DFT results

1. CsCl-type CaHg (No. 221): PET-OMAD-S (machine-learned potential) G_VRH 22.11 GPa, modulus of elasticity (Hill average) 55.79 GPa, C11 60.46 GPa, C12 28.28 GPa, C44 27.36 GPa, Poisson's ratio (Hill) 0.262
2. CdCl2-type Br2Cd, +4.5% [11-20] uniaxial strain: PBE+D3(BJ) (remark: doubtful) lattice contribution to the c-axis thermal conductivity at 300 K 0.555 W/m·K
3. K4Mg4PSb3 (No. 107): PET-OMAD-S (machine-learned potential) bulk modulus B0 23 GPa
4. NbWC (Pmn21): DFT-r2SCAN bulk modulus B0 297 GPa
5. Hf2Ni (I4/mcm): DFT-PBEsol average DOS within approximately ±0.2 eV of the Fermi level 0.976 states/eV per atom, intraband plasma frequency ωp (isotropic average) 2.307 eV, bare in-plane plasma frequency ωp,ab 2.256 eV, c-axis Drude plasma frequency 2.405 eV, ρ0λ averaged over transport directions 20.08 10⁻¹⁶ Ω m², (ρλ)_ab 20.39 10⁻¹⁶ Ω m²
6. CuAu-ordered AlAs2Ga (No. 115): GW (G0W0 from PBE) calculated lowest direct band-gap energy E_dir 1.904 eV
7. ZrVB2 (P4/mmm): DFT-r2SCAN formation energy per atom -0.29 eV per atom
8. GeRu2Ta (No. 123): MACE-MPA-0 (machine-learned potential) (remark: without LO-TO splitting) top zone-centre optical mode 226 1/cm
9. zinc-blende InP (No. 216): PBEsol+D3(BJ) CBM effective mass 0.06 m_0 [observed: electron mass = 0.077 m_e (conductivity)]
10. zinc-blende BP (No. 216), +0.75% [111] uniaxial strain: GW (G0W0 from PBE) calculated lowest direct band-gap energy E_dir 4.203 eV [observed: BP (F-43m): smallest direct gap = 4.25 eV (film, photo- and electroreflectance)]
11. MgGeN2 (R3m), +1.5% biaxial strain in the (0001) plane: DFT-PBE V/N 12.7 A^3/atom
12. CuIr (No. 187): DFT-r2SCAN formation energy per atom 0.13 eV per atom
13. PdB (Pnma): PET-OMAD-S (machine-learned potential) V/N 10.2 A^3/atom
14. AlBP2 (No. 160): DFT-PBEsol C33 282.9 GPa, C44 60.55 GPa, Poisson's ratio (Hill) 0.228, theoretical Vickers hardness (Hv, empirical model) 10.83 GPa, longitudinal acoustic velocity (polycrystalline average) 8.824 km/s, isotropic aggregate VS 5.237 km/s
15. Mo2NbW (No. 225): PET-OMAD-S (machine-learned potential) bulk modulus B0 244 GPa
16. BNi (No. 63), -1.2% equibiaxial strain in (100): DFT-r2SCAN V/N 7.8 A^3/atom [observed: unstrained BNi (Cmcm): volume = 8.02 Å³/atom (diffraction)]
17. Ag2AuIn (No. 156): PW91 average DOS within approximately ±0.2 eV of the Fermi level 0.212 states/eV per atom
18. HfTaN2 (P-6m2): DFT-r2SCAN (ρλ)_ab 19.82 10⁻¹⁶ Ω m², ρλ figure of merit for c-axis transport 8.200 10⁻¹⁶ Ω m²
19. C2Nb (No. 191): PET-MAD-S 1.6 (machine-learned potential) (remark: doubtful: it relaxed to a cell whose proportions differ from the given one's by over 8%) V/N 8.6 A^3/atom
20. InN2Sc (No. 156): DFT-PBE V/N 15.2 A^3/atom
21. hcp Sc: optB88-vdW V/N 24.1 A^3/atom [observed: volume = 24.81 Å³/atom (diffraction)]
22. Cu3Pt (No. 221), +0.75% equibiaxial strain in (111): MEAM (force field) lowest ω_opt(Γ) (< 0 if imaginary) 103.4 1/cm
23. LaScInN3 (I4mm), on the lattice of YScInN3: optB88-vdW calculated E_gap 0.21 eV
24. AlAs2B (No. 115): DFT-PBEsol calculated lowest direct band-gap energy E_dir 0.580 eV